* ordered Hg0.5Zn0.5Se (P3m1, trigonal): Stillinger-Weber (force field) mean atomic volume 25.3 A^3/atom
* scandium aluminum oxide (ScAl3O6) (Cm, monoclinic): rigid-ion Morse (force field) mean atomic volume 9.8 A^3/atom
* ordered Zr0.5Ti0.5O2 (P-3m1, trigonal): DFT (LDA) mean atomic volume 12.2 A^3/atom
* intermetallic MgAgCu (Imma, orthorhombic): PET-MAD-S 1.6 (machine-learned potential) mean atomic volume 16.5 A^3/atom
* ordered InP0.75Sb0.25 (Amm2, orthorhombic): DFT (LDA) mean atomic volume 27.0 A^3/atom
* BaSrZr2O6 (P4/mmm): DFT (LDA) mean atomic volume 14.1 A^3/atom
* WSiC2 (P63mc, hexagonal): DFT-PBE mean atomic volume 11.8 A^3/atom
* fcc palladium: DFT-PBE mean atomic volume 15.3 A^3/atom [observed: volume = 14.75 Å³/atom (diffraction)]
* LiAgCl2 (R-3m): DFT-PBEsol mean atomic volume 18.5 A^3/atom
* Au4PbGeP4 (Amm2): vdW-DF2 mean atomic volume 23.4 A^3/atom
* magnesium lead tin sulfide (Mg2PbSnS4) (Cmmm, orthorhombic): DFT-PBEsol mean atomic volume 21.6 A^3/atom
* hafnium lead carbide (P63/mmc, hexagonal): optB88-vdW mean atomic volume 18.1 A^3/atom
* platinum(IV) sulfide (P-3m1, trigonal), under biaxial strain of +1% in the (0001) plane: PBE+D3(BJ) mean atomic volume 17.3 A^3/atom [observed: unstrained PtS2 (P-3m1): volume = 18.26 Å³/atom (diffraction)]
* TlGaSb2 (P-4m2): SevenNet-l3i5 (machine-learned potential) mean atomic volume 34.4 A^3/atom
* intermetallic Co3Pt2Ni3 (P-4m2, tetragonal): EAM (force field) mean atomic volume 11.6 A^3/atom
* rutile stannic oxide (P42/mnm, tetragonal), under biaxial strain of +3% in the (001) plane: RPBE mean atomic volume 13.4 A^3/atom [observed: unstrained SnO2 (P42/mnm): volume = 11.91 Å³/atom (diffraction)]
* L12-ordered Fe3Pt: DFT-PBEsol mean atomic volume 12.4 A^3/atom [observed: volume = 14.49 Å³/atom (diffraction)]
* ferric oxychloride (P2/c, monoclinic), -1% axial strain in the [100] direction: rev-vdW-DF2 mean atomic volume 15.9 A^3/atom [observed: unstrained FeOCl (Pmmn): volume = 16.47 Å³/atom (diffraction)]
* KH2PO3S (Cm, monoclinic), under biaxial strain of -0.5% in the (010) plane: optB88-vdW mean atomic volume 13.8 A^3/atom [observed: unstrained KH2PO3S (Cm): volume = 14.40 Å³/atom (293 K, diffraction)]
* lead germanide (PbGe5) (C2/m, monoclinic), +3% axial strain in the [100] direction: DFT-PBE mean atomic volume 27.1 A^3/atom
* ordered In1.5Ga0.5O3 (R3, rhombohedral), under biaxial strain of -1.6% in the (0001) plane: MACE-MPA-0 (machine-learned potential) mean atomic volume 12.1 A^3/atom
* intermetallic Mo3Al5 (P4/mmm, tetragonal): DFT-PBE mean atomic volume 15.3 A^3/atom
* intermetallic NaMg14Nb (P-6m2, hexagonal), under biaxial strain of +1.5% in the (11-20) plane: PET-OMAD-S (machine-learned potential) mean atomic volume 22.5 A^3/atom
* Hf3TiN4 (Pm-3m), -1% biaxial strain in the (111) plane: DFT-PBEsol mean atomic volume 10.8 A^3/atom